Simulation summary

Formula	Space group	measured	Method	V/N [Å3/atom]
Y2Co9Ni6Cu2	R-3m	-	r²SCAN	12.5
monoclinic CoAuSe2Br4	#9	-	r2SCAN+rVV10	27.1
hexagonal Y2CI	#194	-	r²SCAN	22.7
orthorhombic Sr2Ru3RhSi4	#21	-	r²SCAN	18.2
orthorhombic CoCl2·2H2O	#64	CoH4Cl2O2 (C2/m): volume = 12.24 Å³/atom (298 K, diffraction)	r²SCAN	11.5
cubic MgCoRh2	#225	-	r²SCAN	13.8
orthorhombic RbLi2YF6	#26	-	r²SCAN	13.4
monoclinic K2CoO3	#12	-	r2SCAN+U	17.6